We ran PBEsol on a neutral C-on-Ge antisite defect (C_Ge) in Si5C3Ge2 in C2 (30-atom supercell) and found that its mean outward shift of the defect site's first shell of neighbours is -0.317 Å and its largest shift of a host atom is 0.350 Å.
When a neutral vacant O site (Va_O) (site 1 of 3) in Ruddlesden–Popper Sr3Ir2O7 in Ccce (48-atom supercell, referenced to the pure elements) is calculated with r²SCAN, the defect formation energy is 4.01 eV.
When a neutral Se-on-Pb antisite defect (Se_Pb) in ordered PbS0.5Se0.5 in R-3m (28-atom supercell, referenced to the pure elements) is calculated with MACE-MPA-0 (machine-learned potential), the defect formation energy is 2.07 eV.
We ran r²SCAN on KMgBi intermetallic in P4/nmm and found that its lattice constant a is 4.899 Å, its lattice constant c is 8.394 Å, its density is 4.491 g/cm³, its mean distance to the nearest neighbour is 3.217 Å and its shortest distance between two atoms is 2.990 Å. Experimentally, it has a = 4.881, c = 8.377 Å (295 K, powder X-ray diffraction).
We ran PBE+D3 on a sheet of In2GaSe2S in Cm (layer count 2) and found that its calculated band gap is 1.19 eV.
We ran PBE0@PBE on C substituting for N (site 2 of 4) in Ge3Si3N8 in C2 (1 in 16) and found that its calculated gap between filled and empty levels is 2.950 eV, its net spin moment of the cell is 1 μB and its largest spin moment on one atom is 0.225 μB.
When the (11-20) surface plane of ordered In0.25Ga0.75P in P3m1 (9.9 Å thick film) is calculated with PBEsol, the calculated smallest direct gap is 1.594 eV.
When a neutral vacant Ge site (Va_Ge) (next to 4 Si) in Ge2Si in F222 (-1% equibiaxial strain in (110) ∥ cubic {100}, supercell size: 30 atoms) is calculated with LAK, the calculated gap between filled and empty levels is 0.000 eV.
When the (001) surface plane of cubic RbBH4 in F-43m (10.4 Å thick film) is calculated with PBEsol, the ionization potential is 6.41 eV.
We ran PBE on a neutral Cu vacancy (site 2 of 3) in CdCu3S4 in P3m1 (32-atom cell) and found that its density of states within about 0.4 eV of the Fermi level is 0.698 states/eV per atom.
When a sheet of Na2ReIBr5 is calculated with MACE-MPA-0 (machine-learned potential) (remark: doubtful: the cell and its end members may not have kept one structure), the energy of mixing from Na2ReI6 and Na2ReBr6 as such sheets is 0.823 meV/atom.
When a neutral N interstitial in Ga2Al5 in R-3m (28-atom cell) is calculated with PBE, the density of states within about 0.4 eV of the Fermi level is 0.372 states/eV per atom.
We ran PET-OMat-S (machine-learned potential) on the (001) surface of MnP-type IrSi in Pnma (12.6 Å film) and found that its surface energy is 1.93 J/m².
We ran PBEsol on Pt2Pd2GeSi3 in Pm and found that its density of states within about 0.4 eV of the Fermi level is 0.257 states/eV per atom.
When antifluorite Rh2P is calculated with PBEsol, the density of states within about 0.4 eV of the Fermi level is 0.331 states/eV per atom.
We ran AM05 on a neutral Si-on-Sn antisite (site 3 of 5) in SiSn in Cm (30-atom cell) and found that its density of states within about 0.4 eV of the Fermi level is 0.098 states/eV per atom.
When Sn2GeSi5 in Cm is calculated with PET-OMAD-S (machine-learned potential), the bulk modulus is 68 GPa.
When MgCdO2 in P4/mmm is calculated with HSE06@PBE, the calculated band gap is 1.83 eV.
When Ag substituting for Mn in MnS in R-3m (1 in 14) is calculated with LDA, the net spin moment of the cell is 4 μB and the largest spin moment on one atom is 3.845 μB.
We ran PBEsol on the (100) surface plane of PtNi2 intermetallic in Immm (6.7 Å thick film) and found that its density of states within about 0.2 eV of the Fermi level is 1.644 states/eV per atom, its spin polarisation near the Fermi level is -70.61 % and its largest spin moment on one atom is 0.872 μB.
When the (001) surface plane of ε-FeSi-type NiSi (11.2 Å thick film) is calculated with optB88-vdW, the density of states within about 0.2 eV of the Fermi level is 0.347 states/eV per atom.
We ran PBE on a Pb substitutional on Sc (Pb_Sc) (site 1 of 2) in ordered Sc0.6In0.4N in C2/m (site fraction 1/9) and found that its calculated widest gap near the Fermi level is 0.633 eV and its calculated gap between filled and empty levels is 0.000 eV.
When a Bi substitutional on S (Bi_S) in 3R-Ta2CS2 (site fraction 1/14) is calculated with PBE+D3(BJ), the lattice constant a is 3.257 Å, the lattice constant c is 26.01 Å, the mean distance from the doped site to its 3 nearest neighbours is 2.985 Å and the change in volume per atom is 3.290 %.
When NbP in I41md is calculated with PET-MAD-S 1.6 (machine-learned potential), the elastic constant C44 is 98.09 GPa, the Poisson's ratio (Hill average) is 0.256, the longitudinal speed of sound in a polycrystal is 6.831 km/s, the transverse speed of sound in a polycrystal is 3.913 km/s and the elastic Debye temperature is 513.8 K. As measured, NbP (I41md) has a C44 of 109 GPa (tetragonal non-centrosymmetric, single crystal, 77 K, ultrasound pulse-echo).